{"compound": "CoTaTe2", "space_group": "P3m1", "method": "r²SCAN", "volume [Å^3/atom]": 25, "experiment": "CoTaTe2 (P21/c): volume = 22.21 Å³/atom (298 K, diffraction)"}